Simulation summary

- BiCoO3 [Pnma], neutral Bi-on-Co antisite, 40-atom cell: HSEsol net spin moment of the cell 0.000 μB, largest spin moment on one atom 0.026 μB
- Ba<sub>2</sub>HgSb<sub>2</sub> [#36], neutral mercury antisite on the barium site (Hg<sub>Ba</sub>) (7-fold site), 30-atom cell, chemical potentials of the pure elements: DFT-PBEsol formation energy 2.90 eV
- MgHfAs2 [R-3m], (10-10) surface, 4.4 Å film: TM calculated band gap 0.00 eV
- NaSrAs [#216]: SOGGA formation energy -0.78 eV per atom
- NiCuIn<sub>4</sub>, slab cut parallel to the (101) plane, ~7 Å slab cut parallel to {111} of the cubic parent structure, with Sn occupying the outermost In sites: DFT-r2SCAN work function 4.44 eV
- AgCd<sub>2</sub>GaSe<sub>4</sub> [#121], substitutional germanium on the gallium site (Ge<sub>Ga</sub>), substituted fraction x = 1/5: RS-DDH calculated widest gap near the Fermi level 0.630 eV, largest spin moment on one atom 0.077 μB; vs lab value: undoped AgCd2GaSe4 (Pmn21): band gap = 1.7 eV (293 K, optical absorption edge)
- TaMo<sub>3</sub>Se<sub>6</sub>Te<sub>2</sub> [#8], neutral vacant tellurium site (Va<sub>Te</sub>) (next to 1 Mo and 2 Ta), 24-atom cell, chemical potentials of the pure elements: rev-vdW-DF2 (remark: doubtful: it includes the strain energy of another functional's geometry) formation energy 1.81 eV
- PdCu<sub>4</sub>Zn<sub>5</sub>, slab cut parallel to the (110) plane, ~8 Å thick: DFT-r2SCAN work function 4.71 eV
- Ge<sub>2</sub>Si<sub>3</sub>C<sub>3</sub> [#38], neutral vacant carbon site (Va<sub>C</sub>) (site 1 of 2), supercell of 32 atoms: GFN1-xTB (tight binding) density of states within about 0.4 eV of the Fermi level 0.087 states/eV per atom
- Ru4CuAl5 [P4/m], (101) surface, 11.0 Å film: DFT-HSE06 calculated band gap 0.00 eV
- CoRh2Se2S2 [Imma]: DFT-r2SCAN (remark: doubtful: the cell and its end members may not have kept one structure) energy of mixing from CoRh2S4 and CoRh2Se4 in the Fd-3m structure 12.70 meV/atom
- PdTe2 [P-3m1], Br substituting for Te, 1 in 18: DFT-r2SCAN lattice constant a 4.060 Å, lattice constant c 5.274 Å, mean distance from the doped site to its 3 nearest neighbours 2.779 Å, change in volume per atom 0.602 %
- Nb<sub>4</sub>BC<sub>7</sub> [#187]: DFT (LDA) (remark: doubtful: it includes the strain energy of another functional's geometry) energy of mixing from NbB2 and NbC2 in the P63/mmc structure -67.11 meV/atom
- In<sub>5</sub>Sn [#155]: DFT-HSE06 (remark: doubtful) density of states within about 0.4 eV of the Fermi level 0.484 states/eV per atom
- Sn<sub>2</sub>S<sub>3</sub>Te [#156], neutral tin interstitial (Sn<sub>i</sub>), 24-atom cell, chemical potentials of the pure elements: r2SCAN-L (remark: doubtful: it includes the strain energy of another functional's geometry) formation energy 0.47 eV
- NaIn3 [Pm-3m], neutral O interstitial, 32-atom cell, In-rich: DFT-r2SCAN formation energy -2.22 eV
- Hf2Zr2Ni3As8 [P-4m2]: MACE-MPA-0 (machine-learned potential) bulk modulus 134 GPa
- Cs<sub>2</sub>PdTe<sub>2</sub> [#71], (010) surface plane, film 8.2 angstroms in thickness: r2SCAN+SOC (remark: doubtful: it includes the strain energy of another functional's geometry) surface energy 0.32 J/m²
- In<sub>4</sub>GaAs<sub>5</sub> [#82], neutral vacant arsenic site (Va<sub>As</sub>) (next to 4 In), 40-atom cell, chemical potentials of the pure elements: vdW-DF-cx (remark: doubtful: it includes the strain energy of another functional's geometry) formation energy 2.27 eV
- Hf<sub>2</sub>ZrPd<sub>4</sub>Si<sub>4</sub> [#12], neutral palladium interstitial (Pd<sub>i</sub>), supercell of 33 atoms: DFT-HSE06 calculated gap between filled and empty levels 0.000 eV
- La<sub>4</sub>PdPS<sub>2</sub> [#10]: DFT-HSE06 elastic Debye temperature 273.7 K
- YCuOSe [#129]: mBEEF electron effective mass 0.29 electron masses
- GeSc<sub>2</sub>Te<sub>4</sub> [#119], (100) surface plane, film 5.9 angstroms in thickness: DFT-HSE06 ionization energy 5.27 eV
- LaAt<sub>3</sub>, substitutional iodine on the astatine site (I<sub>At</sub>) (2-fold site) in a sheet, substituted fraction x = 1/24: PET-MAD-S 1.6 (machine-learned potential) substitution energy -0.30 eV